DFT results

formula, space group, case, experiment, method, remark, result
TiSi2C3, I-4m2, +2% isotropic strain within the (001) plane, -, GW (G0W0@PBE), -, calculated E_gap 1.33 eV
MgSc6HfO12, C2, "under biaxial strain of -1.5% in the (001) plane, other dimensions fixed", -, DFT-PBE, -, orientationally averaged effective hole mass (harmonic average) 3.040 m₀; strain-induced change in total energy -9.288 meV atom⁻¹; average in-plane stress (σxx + σyy)/2 (tensile > 0) -0.006 GPa
PtSeTe, -, "sheet, +0.5% biaxial strain in its plane", -, LDA (VWN), -, calculated E_gap 0.00 eV
Zr4CN3, Pmmm, at 3 GPa, -, DFT-PBEsol, -, volume 11.9 Å^3/atom
ordered In0.75Ga0.25Se0.75S0.25, P3m1, -, -, DFT (LDA), doubtful: the gap is so narrow that the bands may be inverted, orientationally averaged effective hole mass (harmonic average) 0.090 m₀
Cu4AgCl5, Immm, -, -, PW91, doubtful: it relaxed to a cell whose proportions differ from the given one's by over 8%, ΔHf -0.43 eV/atom
Rb2MnSe2, Ibam, +2.4% biaxial strain in the (100) plane, -, DFT-PBEsol, -, largest local spin magnetic moment μ_spin 4.136 Bohr magnetons
Mn3Fe3Sn2, P-6m2, +0.5% isotropic strain within the (0001) plane, -, DFT-PBEsol, -, density of electronic states g(E) within roughly 0.2 eV on either side of the Fermi level 0.777 states/eV per atom; spin polarization around the Fermi energy 27.45 %; largest local spin magnetic moment μ_spin 1.881 Bohr magnetons; strain-induced change in total energy 0.528 meV atom⁻¹; average in-plane stress (σxx + σyy)/2 (tensile > 0) 1.452 GPa
NbCr2Si6, C222, +2% isotropic strain within the (001) plane, -, TPSS, -, density of electronic states g(E) within roughly 0.2 eV on either side of the Fermi level 0.429 states/eV per atom
MgFeO2, Pmmm, -, -, DFT-PBE, -, a-axis lattice constant 2.971 Å; cell length b 3.095 Å; c 4.285 Å; theoretical density 4.725 g cm⁻³; average nearest-neighbor distance ⟨dNN⟩ 2.142 Å; shortest O nearest-neighbour distance 2.142 Å
ordered W0.5Mo0.5Sb, P-6m2, -0.8% isotropic strain within the (10-10) plane, -, DFT-PBEsol, -, density of electronic states g(E) within roughly 0.2 eV on either side of the Fermi level 0.523 states/eV per atom; average electron speed at the Fermi level 4.907 10⁵ m/s
cubic spinel CdIn2O4, -, -, volume = 13.75 Å³/atom (diffraction), SevenNet-0 (machine-learned potential), -, volume 14.5 Å^3/atom